Calculated properties

formula; space group; case; method; remark; result; measured
NbHfN₂; I4₁/amd; -; PET-OMAD-S (machine-learned potential); without LO-TO splitting; highest zone-center phonon 563 cm-1; -
Sc2TiAlO6; P4/mmm; -; GGA-PBE; without LO-TO splitting; highest zone-center phonon 788 cm-1; -
PdLi₂O₂; Immm; -0.75% uniaxial strain along [010]; GGA-PBEsol; -; calculated smallest direct gap 1.757 eV; -
Sn₂Al₂MnRe; P4̄m2; -; GGA-PBE; -; "density of states within about 0.2 eV of the Fermi level 0.341 states/eV per atom; spin polarisation near the Fermi level -31.87 %; largest spin moment on one atom 2.666 μB"; -
PbZrO3; Pm-3m; at 5 GPa; GGA-PBEsol; doubtful; density 8.327 g/cm³; PbZrO3 (cubic perovskite, Pm-3m) at ambient pressure: density 7.9826 g/cm³ (520 K, X-ray density from lattice constant)
PbCsCl₃; R3m; +0.5% biaxial strain in the (0001) plane; SevenNet-l3i5 (machine-learned potential); without LO-TO splitting; highest zone-center phonon 112 cm-1; -
Ga4PAs3; Amm2; +3% biaxial strain in the (001) plane, other dimensions held; GFN1-xTB (tight binding); without LO-TO splitting; highest zone-center phonon 263 cm-1; -
AgLa; Pm3̄m; -; revPBE; -; volume 28.5 Å³/atom; volume 26.58 Å³/atom (diffraction)
BN; -; 2D sheet, +2% biaxial strain in its plane; non-SCC DFTB+LJ (tight binding); -; lowest optical phonon at the zone centre (negative if imaginary) 709.5 cm⁻¹; -
GeSi₂N₄; Pm; at 3 GPa; GFN1-xTB (tight binding); -; electron effective mass 0.90 m_e; -
body-centered tetragonal Sn; I4/mmm; -; GFN1-xTB (tight binding); doubtful: it relaxed to a cell whose proportions differ from the given one's by over 8%; energy relative to the β-tin structure -498.3 meV/atom; -
Hf₃Ge₃N₈; P6̄; -; PET-OMAD-S+D3(BJ) (machine-learned potential); without LO-TO splitting; highest zone-center phonon 879 cm-1; -
CuTe₂Br; P2₁/c; on the lattice of CuTe2I; PBE+D3(BJ); -; electron effective mass 0.64 m_e; -
MoAs₂; C2/m; on the lattice of NbAs2; r2SCAN+rVV10; -; calculated band gap 0.00 eV; unstrained MoAs2 (C2/m): band gap 0 eV (a metal, no gap)
V₂Nb₅C₃N₄; Imm2; -2.4% biaxial strain in the (001) plane; GGA-PBEsol; -; "density of states within about 0.4 eV of the Fermi level 0.514 states/eV per atom; energy relative to the unstrained cell 21.86 meV/atom; mean in-plane stress, positive in tension -14.31 GPa"; -
stannite Cu2CdSiTe4; I-42m; -; PET-OMAD-S (machine-learned potential); -; volume 27.5 Å³/atom; -
AgLiF₂; C2/m; -; GGA-PBEsol; -; shortest distance from Ag to another atom 2.047 Å; -
Al₃GaN₄; P4̄m2; at 5 GPa; GGA-PBEsol; -; change in volume -2.371 %; -
Mn₂CuSbSe₄; Cm; -; GGA-PBEsol; -; formation energy -0.19 eV/atom; -
Ti3CoSi8; Pm-3m; -; GGA-PBE; -; volume 16.5 Å³/atom; -
Sc₃YLa₂O₉; P4/mmm; -; r²SCAN; -; "density 5.471 g/cm³; mean distance to the nearest neighbour 2.172 Å; lattice constant a 4.027 Å; lattice constant c 12.08 Å; mean distance from the Sc site to its 6 nearest neighbours 2.014 Å"; -
Cs3BrI2; P4/mmm; +0.5% biaxial strain in the (001) plane; MACE-MPA-0 (machine-learned potential); without LO-TO splitting; highest zone-center phonon 116 cm-1; -
Te₂SeO₉; P3̄m1; at 16 GPa; GGA-PBE; -; "density 5.398 g/cm³; change in volume -10.03 %"; -
hexagonal NiSe; -; at 5 GPa; DFT-LDA; -; volume 13.9 Å³/atom; NiSe (P63/mmc) at ambient pressure: volume 15.51 Å³/atom (diffraction)